Simulation summary

At the r2SCAN level, GaAl3N4 [Pm] shows an electronic contribution to the dielectric constant of 4.47, a lowest Γ-point optical vibrational wavenumber of 181 cm⁻¹, a highest Γ-point phonon frequency including LO–TO splitting of 884 cm⁻¹ and an average polar-mode frequency ⟨ω⟩ of 626 cm⁻¹.

According to anisotropic Eliashberg theory in r2SCAN, Ti2NbC [C2/m] has an anisotropic Eliashberg T_c (r2SCAN, with any spin-orbit correction) of 4.6 K.

At the r2SCAN+U level, FeBaF₄ [Cmc2₁, no. 36] shows a cell volume per atom of 15.2 Å3/atom. In experiments on it, the volume is 15.33 Å³/atom (diffraction).

According to r2SCAN, Ca₂Na₂Si₅O₁₃ [P1̄, no. 2] has a total magnetic moment per atom of 0.00 μB per atom.

At the strained cells' stresses (r2SCAN) level, BiCa₂F [Cmcm, no. 63] (temperature: 900, bands: hse06, carriers: electrons, doping: 19) shows a longitudinal elastic constant c_l (input to AMSET) of 83 GPa.

At the r2SCAN level, ReWTi [Cmcm, no. 63] shows a crystal density of 15.06 g/cm^3, a decomposition energy (negative if stable) of -18 meV per atom, an E_coh per atom of 7.09 eV/atom and a total DOS at the Fermi energy of 0.39 per eV per atom.

At the PBEsol level, B19 WIr [Pmma] shows a K_0 of 364 GPa.

According to r2SCAN, the (001) surface of Ti5GeSi2 [Cmcm] has a surface energy σ of 2.05 J/m².

According to PBEsol, with the gap widened to HSE06's, CaSr₃O₄ [Pm3̄m, no. 221] has a high-frequency dielectric constant with the band gap corrected to the HSE06 value of 3.4 and a static relative permittivity ε_r with the bandgap opened to match HSE06 of 190.4.

At the PBEsol+DMFT at 600 K with U = 6 eV, paramagnetic level, NbMnCl₆ [P3̄1c, no. 163] (u: 6.0, double counting: following, bands: pbesol, kelvin: 600) shows a PM-state E_gap (DMFT) of 0.5 eV, a largest dynamically screened local magnetic moment along a single axis in the paramagnetic phase (DMFT) of 4.85 μ_B and a largest equal-time local moment along one axis in DMFT of 4.86 μ_B.

According to r2SCAN, the (0001) surface of BaSr2Au2 [R-3] has a vacuum work function of 2.45 eV.

According to HSE06, NbKSI₄ [C2, no. 5] has a calculated VBM–CBM gap of 1.88 eV.

At the HSE06 level, β-Zn₂P₂O₇ [C2/m, no. 12] shows a static dielectric constant ε_0 of 18.4. Experimentally, Zn2P2O7 (α, C2/c) has a static permittivity of 7.5 (ceramic, microwave frequency, sintered at 875 C).

According to evGW0, CaGe₄O₉ [C2, no. 5] has a calculated VBM–CBM gap of 6.36 eV.

At the HSE06 level, KInTe2 [I-42d] shows a calculated minimum direct band gap of 1.86 eV and a calculated E_g (with SOC) of 1.72 eV.

According to derived from AMSET without the carriers' screening of phonons (r2SCAN's bands fitted to HSE06's, with spin-orbit coupling), and from the phonons' Boltzmann equation (r2SCAN+rVV10), BiScTe3 [P2/m] (temperature: 600, bands: hse06, carriers: electrons, doping: 19) has a peak n-type ZT at 600 K with the lattice thermal conductivity scaled from 300 K of 0.369.